DFT results

Rh8Pd (space group I4/mmm), point defect B_i×, 27-atom supercell, Rh-rich conditions by HSE06 (remark: doubtful: it includes the strain energy of another functional's geometry) → formation energy -0.6 eV
KYIn2Cl6 (space group R3), point defect V_In× (site 2 of 2), 30-atom supercell, elemental reference states by r2SCAN → formation energy 1.1 eV
hexagonal WC (space group P-6m2), V substituting for W, 1 in 18 by PBEsol → density of states within about 0.4 eV of the Fermi level 0.214 states/eV per atom
V6Mo (space group R-3), (11-20) surface plane, 11.1-Å-thick slab by HSE06 → computed band gap 0.0 eV
MgAg3Zn3, (0001)-cut slab, thickness: approx. 9 Å, indexing: ordered cell, substitution: Hg for outermost Ag by optPBE-vdW → density of states within about 0.2 eV of the Fermi level 0.329 states/eV per atom
NaLiV2Se3S (space group C2/m) by HSE06 → mean distance from S to its 3 nearest neighbours 2.383 Å, mean distance from Se to its 3 nearest neighbours 2.482 Å
GaAlS2Se (space group Cm), (010) surface plane, 7.5-Å-thick slab by r²SCAN+rVV10 → surface energy 0.5 J/m²
CrB-type niobium monoboride (space group Cmcm), point defect Ir_Nb, on 1 of 14 sublattice sites by optB86b-vdW → density of states within about 0.4 eV of the Fermi level 0.332 states/eV per atom
CrPd14Ga (space group P4/mmm), point defect Cr_Pd× (site 2 of 5), 32 atoms/cell by v2-sregTM → density of states within about 0.4 eV of the Fermi level 1.203 states/eV per atom, spin polarisation near the Fermi level 21.11 %, largest spin moment on one atom 3.190 μB
ScNiSi3 (space group Cmmm), (100) surface plane, 7.6-Å-thick slab by HSE06 (remark: doubtful: it includes the strain energy of another functional's geometry) → surface energy 1.6 J/m²
2H-gallium monophosphide, (11-20) surface plane, 7.7-Å-thick slab by LDA → computed band gap 1.7 eV [experimental value: GaP (P63mc): band gap = 2.19 eV (nanostructure, film, 10 K, photoluminescence excitation)]
Nb3S4 (space group P63/m), point defect Al_Nb, on 1 of 12 sublattice sites by OFR2 → density of states within about 0.4 eV of the Fermi level 0.335 states/eV per atom
Sc4NiCu2Ga (space group R-3m), (11-20) surface plane, 4.5-Å-thick slab by PBEsol → computed band gap 0.0 eV
Ga4Al2P3Sb3 (space group Pm) by HSE06 → computed widest gap near the Fermi level 0.448 eV, computed gap between filled and empty levels 0.448 eV
TaWMo2C4 (space group P3m1) by PET-OMat-S (machine-learned potential) → volume 11 Å³ per atom
Pt3In2 (space group P63/mmc), point defect Ta_In (site 2 of 3), on 1 of 16 sublattice sites by r²SCAN+SOC (remark: doubtful: it includes the strain energy of another functional's geometry) → substitution energy 0.5 eV